Computed values

Formula  Symmetry  Method  Result  observed
Ga3 Mg6 Sr2  P6̄2m, hexagonal  r²SCAN  states at the Fermi level per eV per atom of its element (Sr 4d) 0.65; states at the Fermi level per eV per atom of its element (Ga 4s) 0.027; states at the Fermi level per eV per atom of its element (Ga 4p) 1.07  -
Au2 Pd5 Zr1  Pbam, orthorhombic  r²SCAN  mean interband ε2 from 800 to 2500 nm 42  -
Fe4 Hf3 Ta1  P4/mmm, tetragonal  r²SCAN  states at Fermi level with spin-orbit coupling 0.43 per eV per atom; cohesive energy with spin-orbit coupling 5.63 eV/atom  -
C₆H₆ClO₂PSn  P1̄, triclinic  r2SCAN+rVV10  hole mass (at 20° from [111]) 6.8 m_e; hole mass (at 28° from [1−11]) 9.1 m_e; hole mass (at 15° from [10−1]) 10 m_e  -
Al1 Cu1 S4 Zn2  I4̄2m, tetragonal  r²SCAN  bulk modulus 83 GPa  -
Co1 Fe1  Cm, monoclinic  r²SCAN  volume 11.4 Å³/atom  Co1 Fe1 (Pm-3m): volume = 11.66 Å³/atom (diffraction)
Cl6 Rb5 Tl1  C2/m, monoclinic  r2SCAN shifted to the HSE06 gap + SOC  refractive index at long wavelengths 1.64; electronic permittivity 2.68; refractive index at 589 nm 1.66; birefringence at long wavelengths 0.000; birefringence at 589 nm 0.001; Abbe number 32  -
BaSrRh2Sn2  P4mm  r²SCAN  unscreened plasma energy of free electrons 3.07 eV; least unscreened plasma energy over polarisations 2.56 eV; lowest plasmon 11.25 eV; plasmonic quality −ε1/ε2 at 633 nm 0.21; sunlight absorbed by an opaque piece 51 %; daylight through a 10 nm film 38 %  -